Calculated properties

GaNbO₄ (gallium orthoniobate) in C2/m, no. 12, (010) biaxial strain, ε∥ = +1.5%, ε⊥ = 0
functional: DFT (PBEsol)
computed band-gap energy: 3.55 eV

cobalt nickel silicide CoNi₂Si₆ in P3̄m1, no. 164
functional: DFT-LDA
D(E) averaged from about 0.2 eV below to about 0.2 eV above EF: 0.200 states/eV per atom

ordered ZnSe₀.₅Te₀.₅ in Pmn2₁, no. 31
functional: SevenNet-0 (machine-learned potential)
remark: without LO-TO splitting
highest phonon wavenumber at q = 0 (without LO–TO splitting): 182 cm^-1

HfTiNbN3 in Imm2, +1.5% shear strain between [010] and [100]
functional: DFT (PBEsol)
D(E) averaged from about 0.2 eV below to about 0.2 eV above EF: 0.363 states/eV per atom
energy relative to the unstrained structure: 0.984 meV atom⁻¹
shear stress σs: 1.985 GPa

MoSSe, sheet, +3% biaxial strain in its plane
functional: r2SCAN meta-GGA
⟨dNN⟩: 2.467 angstrom
height difference Δz between the highest and lowest atoms: 3.273 angstrom
shortest bond length from Se to its first coordination sphere: 2.550 angstrom
longest Se bond length in the first coordination shell: 2.562 angstrom

B2 CoFe
functional: DFT (PBE)
net magnetic moment μ: 2.25 Bohr magnetons per atom
observed: saturation moment per atom 2.5 μB (ordered CsCl type, 298 K, atomically ordered, approximate value)

scandium indium gallium nitride ScInGaN₃ in P3m1, no. 156, +1.5% axial strain in the [11̄00] direction
functional: DFT (PBE)
computed band-gap energy: 0.83 eV

GeSi₅ in P3m1, no. 156, under biaxial strain of +1.5% in the (0001) plane
functional: Tersoff (force field)
remark: without LO-TO splitting
highest phonon wavenumber at q = 0 (without LO–TO splitting): 515 cm^-1

rock-salt InN in Fm-3m, at 3 GPa
functional: DFT (PBEsol)
lattice constant a: 4.616 angstrom
ρ: 8.699 g cm⁻³
⟨dNN⟩: 2.308 angstrom
shortest bond length from N to its first coordination sphere: 2.308 angstrom
longest N bond length in the first coordination shell: 2.308 angstrom
volumetric change: -1.588 %
observed: InN (wurtzite, P63mc) at ambient pressure: density 6.916 g/cm³ (X-ray density)

gold lead phosphide Au₂PbP₂ in Cmcm, no. 63, under biaxial strain of +0.75% in the (010) plane
functional: PET-OMat-S (machine-learned potential)
average volume per atom: 21.9 A^3/atom
observed: unstrained Au2PbP2 (Cmcm): volume 20.64 Å³/atom (diffraction)

ordered Sn₀.₅GeSi₁.₅N₄ in C2, no. 5, under biaxial strain of +2% in the (001) plane
functional: DFT (PBEsol)
remark: doubtful
hole effective mass mh* harmonically averaged over directions: 1.387 m_0

cadmium mercury telluride Cd₅HgTe₆ in C2/m, no. 12
functional: DFT (PBE)
shortest bond length from Te to its first coordination sphere: 2.736 angstrom
longest Te bond length in the first coordination shell: 3.256 angstrom

wurtzite copper monoiodide, +1.6% axial strain in the [0001] direction
functional: DFT (PBE)
average volume per atom: 28.3 A^3/atom
observed: unstrained CuI (P63mc): volume 28.51 Å³/atom (diffraction)

B6N3AsP2 in Cm, +3% biaxial strain in the (001) plane, other dimensions held
functional: DFT (PBEsol)
D(E) averaged from about 0.4 eV below to about 0.4 eV above EF: 0.036 states/eV per atom
energy relative to the unstrained structure: 27.96 meV atom⁻¹
half-trace of the in-plane stress tensor (compression negative): 15.75 GPa

Ga₂Al₃BAs₆ in P3m1, no. 156, strained +2.25% in shear between [112̄0] and [11̄00]
functional: DFT (PBE)
⟨dNN⟩: 2.381 angstrom
shortest bond length from Al to its first coordination sphere: 2.441 angstrom
longest Al bond length in the first coordination shell: 2.503 angstrom

Ba₂OCl₂ in Cmmm, no. 65
functional: r2SCAN meta-GGA
remark: doubtful: it includes the strain energy of another functional's geometry
formation energy from the elements: -2.75 eV per atom

ordered In₂.₅Al₀.₅As₂N in Pmm2, no. 25
functional: optB88-vdW
D(E) averaged from about 0.4 eV below to about 0.4 eV above EF: 0.073 states/eV per atom

ordered Sn₀.₅Ge₀.₅S₂ in Cmmm, no. 65
functional: DFT (PBEsol)
D(E) averaged from about 0.2 eV below to about 0.2 eV above EF: 0.166 states/eV per atom

hexagonal diamond Si in P63/mmc
functional: GW (G0W0 from LDA)
computed smallest valence-to-conduction band gap at the same k-point: 1.607 eV
observed: Si (phase not stated): smallest direct gap 3.4 eV (4.2 K, at Γ point)

scandium gallium nitride ScGa₂N₃ in P3m1, no. 156, with the lattice vectors of ScIn₂N₃
functional: WC
computed smallest valence-to-conduction band gap at the same k-point: 0.907 eV

Be-Co compound BeCo in Pm3̄m, no. 221
functional: DFT (PBEsol)
net magnetic moment μ: 0.19 Bohr magnetons per atom

MgZn4O5 in P3m1, P3m1 order with 10% unlike pairs
functional: r2SCAN meta-GGA
ΔE relative to the P3m1 ordered structure (20% unlike pairs): 1.129 meV atom⁻¹

ordered Sn₀.₂₅Ge₀.₂₅Si₀.₅O₂ in P1, no. 1, under biaxial strain of +2.4% in the (001) plane
functional: DFT (PBE)
electron effective mass: 0.65 m_0

LaHfNO₂ in Pmma, no. 51, with the lattice vectors of LaTiNO₂
functional: r2SCAN meta-GGA
⟨dNN⟩: 2.075 angstrom
⟨dNN⟩ (Hf site, 6-fold coordination): 1.988 angstrom